Cu3Cr8SnS16 in R3m, #160 was studied in r²SCAN, where its log moment slope with log volume equals 0.50 and its hydrostatic bulk modulus equals 93.5 GPa.

D019 MoCo3 in P63/mmc, #194 was studied in r²SCAN, where its volume equals 11.5 Å³ per atom. In experiments on it, the volume is 11.69 Å³/atom (diffraction).

Ba2Pt6InAs in R-3m was studied in r²SCAN, where its states at the Fermi level per eV per atom of its element (Ba 5d) equals 0.23, its states at the Fermi level per eV per atom of its element (Pt 5d) equals 0.48, its states at the Fermi level per eV per atom of its element (In 5s) equals 0.026, its states at the Fermi level per eV per atom of its element (In 5p) equals 0.22, its states at the Fermi level per eV per atom of its element (As 4s) equals 0.022 and its states at the Fermi level per eV per atom of its element (As 4p) equals 0.48.

TaV2PtN in P4/mmm was studied in r²SCAN, where its volume equals 13.2 Å³ per atom.

Within r2SCAN+rVV10, La4YSe5 in I4/m is found to have a colour CIELAB (L*) of 61, a colour CIELAB (a*) of 4, a colour CIELAB (b*) of 23 and a colour CIELAB (C*) of 24.

Within r²SCAN, ScZrTi2P2 in I4mm, #107 is found to have a states at the Fermi level of 0.57 per eV per atom.

KCdZnBr5 in C2/c, #15 was studied in r2SCAN+rVV10, where its volume equals 30.8 Å³ per atom.

Y2O2Se in P-3m1 was studied in r²SCAN, where its electron mass (in the ab plane) equals 0.61 m_e and its electron mass (along c) equals 0.82 m_e.

Nd6RuBr10 in P-1 was studied in r2SCAN+rVV10, where its nearest neighbours (Nd–Ru) equals 2.71 Å and its nearest neighbours (Nd–Br) equals 2.88 Å.

Within HSE06, FePaV2O8 in Cm, #8 is found to have a computed band gap of 1.90 eV.

BaPd2Se4 in P21/m, #11 was studied in r2SCAN+rVV10 shifted to the HSE06 gap, where its refractive index at 589 nm (at 39° from c) equals 4.39, its refractive index at 589 nm (along b) equals 4.25 and its refractive index at 589 nm (at 19° from a) equals 4.58.

Sc4Ni2PtAu in R-3m was studied in r²SCAN, where its mean Bader basin volume (Sc) equals 10.7 Å³, its mean Bader basin volume (Ni) equals 19.8 Å³, its mean Bader basin volume (Pt) equals 27.6 Å³ and its mean Bader basin volume (Au) equals 27.7 Å³.

Within r²SCAN, Rb2U3O8(TeO3)2 in P-1, #2 is found to have an electrons per atom (filled shells, Rb 4p) of 6.0, a band centre from the valence band top (filled shells, Rb 4p) of -8.70 eV, an electrons per atom (filled shells, U 6d) of 1.7, a band centre from the valence band top (filled shells, U 6d) of -3.35 eV, an electrons per atom (filled shells, U 5f) of 2.5 and a band centre from the valence band top (filled shells, U 5f) of -1.87 eV.

Within r²SCAN, MgMnSe2 in P4/mmm, #123 is found to have a formation energy of -1.18 eV per atom.

Al2GeO5 in Cmcm, #63 was studied in r²SCAN, where its elastic constant (C11) equals 357 GPa, its elastic constant (C12) equals 144 GPa, its elastic constant (C13) equals 193 GPa, its elastic constant (C22) equals 378 GPa, its elastic constant (C23) equals 89.1 GPa and its elastic constant (C33) equals 379 GPa.

Within r²SCAN, CuCo3Sn2S8 in Imm2, #44 is found to have a resistivity times mean free path along worst axis of 676 ×10⁻¹⁶ Ω m² and a spin polarisation of current of -100 %.